{"formula": "Ta3Nb5Au2", "sg": "Amm2", "case": "at 8 GPa", "xc": "optB86b-vdW", "computed band gap [eV]": 0.00}
{"formula": "RbKMgGeO4", "sg": "I-4", "xc": "hybrid DFT (HSE06)", "computed band gap [eV]": 5.23}
{"formula": "2H-YCuO2", "sg": "P63/mmc", "expt.": "YCuO2 (phase not stated): optical gap = 3.5 eV", "xc": "TPSSh", "computed band gap [eV]": 3.53}
{"formula": "NaBO2 (sodium metaborate)", "sg": "C2/c", "xc": "HSE06+D3", "computed band gap [eV]": 6.79}
{"formula": "Eu4PtPd", "sg": "C2/m", "xc": "HISS", "computed band gap [eV]": 0.00}
{"formula": "Ti4RuPd", "sg": "P4/mmm", "xc": "HSE03", "computed band gap [eV]": 0.00}
{"formula": "SrMg2H6", "sg": "P-31m", "case": "-0.75% (11-20) biaxial strain", "xc": "HISS", "computed band gap [eV]": 4.47}
{"formula": "CdHgTe2", "sg": "Pmn21", "xc": "hybrid DFT (HSE06)", "computed band gap [eV]": 0.74}
{"formula": "MgHgS2", "sg": "I41/amd", "case": "in the unit cell of MgCdS2", "xc": "hybrid DFT (HSE06)", "computed band gap [eV]": 0.00}
{"formula": "CsLiCu2Br4", "sg": "I222", "case": "[100] axis strained uniaxially by +0.5%", "xc": "DFT (LDA)", "computed band gap [eV]": 2.21}
{"formula": "Zr4CN2", "sg": "I4/mmm", "xc": "DFT (PBEsol)", "computed band gap [eV]": 0.00}
{"formula": "Ag2ZnPbS4", "sg": "I-4", "case": "-1.5% (001) biaxial strain", "xc": "r2SCAN50", "computed band gap [eV]": 3.06}
{"formula": "HfZrSi4C6", "sg": "Cm", "xc": "hybrid DFT (HSE06)", "computed band gap [eV]": 1.17}
{"formula": "NbIr3", "sg": "Pm-3m", "case": "+1.5% (001) biaxial strain", "xc": "TASK", "computed band gap [eV]": 0.00}
{"formula": "ScCu3", "sg": "Fm-3m", "xc": "HISS", "computed band gap [eV]": 0.00}
{"formula": "In2Ga2AsP2Sb", "sg": "P2", "case": "-1% (100) biaxial strain", "xc": "DFT (LDA)", "computed band gap [eV]": 0.00}
{"formula": "chalcopyrite silver indium telluride", "case": "pressure: 1.5 GPa", "expt.": "AgInTe2 (I-42d) at ambient pressure: band gap = 1.04 eV", "xc": "hybrid DFT (HSE06)", "computed band gap [eV]": 1.06}
{"formula": "TaMnRu2", "sg": "P4/mmm", "xc": "optB86b-vdW", "computed band gap [eV]": 0.00}
{"formula": "YLuBiO2", "sg": "I4mm", "xc": "hybrid DFT (HSE06)", "computed band gap [eV]": 0.00}
{"formula": "CsRb3Pd2H8", "sg": "P-4", "xc": "TPSS", "computed band gap [eV]": 3.27}
{"formula": "Mg4Sb5As3", "sg": "P1", "xc": "DFT (r2SCAN)", "computed band gap [eV]": 1.03}
{"formula": "TiHf2Ga", "sg": "P4/mmm", "xc": "hybrid DFT (HSE06)", "computed band gap [eV]": 0.00}
{"formula": "In2Sc3P2N3", "sg": "C2/m", "xc": "HSE12s", "computed band gap [eV]": 0.00}
{"formula": "Ta4N2PAs", "sg": "P-6m2", "case": "on the lattice of V4N2PAs", "xc": "hybrid DFT (HSE06)", "computed band gap [eV]": 0.00}